DFT results

Crystal, Space group, Case, experiment, Method, Result
Mg2AgHg3, "R-3m, No. 166", -, -, DFT (r2SCAN), theoretical band gap 0.00 eV
phi-AgIn2, I4/mcm, -3% biaxial strain in the (001) plane, unstrained AgIn2 (I4/mcm): volume = 22.17 Å³/atom (diffraction), DFT (r2SCAN), volume 21.8 Å³/atom
LaSe2, "Immm, No. 71", ε_biax = +1.5% in the (010) plane, "LaSe2 (P21/c): band gap = 1.06 eV (film, optical transmission)", hybrid DFT (HSE06), theoretical band gap 1.85 eV
In4P2NSb, "P3m1, No. 156", -, -, DFT-PBEsol, density of states within about 0.2 eV of the Fermi level 0.103 states/eV per atom; shear modulus (Hill average) 22.42 GPa; Young's modulus (Hill average) 60.21 GPa; elastic constant C11 89.05 GPa; elastic constant C12 51.26 GPa; elastic constant C13 42.99 GPa